Computed values

Q: What does r2SCAN give for Si: silicon with 1 B and 1 Si added, structure 48b1cc?
A: The energy change from the start is -0.37 eV.

Task: estimate the r2SCAN result for O3-ScNaO2 in No. 166.
Answer: crystallographic density D_x 3.57 g cm⁻³, decomposition energy (negative if stable) -195 meV per atom and atomization energy per atom 5.81 eV/atom

Task: estimate the r2SCAN result for Ni2ZrSn intermetallic in No. 225.
Answer: mean atomic volume 15 Å^3/atom
As measured, it has a volume of 15.38 Å³/atom (diffraction).

Q: What does r2SCAN give for SiC: 4H-SiC with 2 N and 1 Si added, structure 83bdd6?
A: The energy change from the start is -1.83 eV.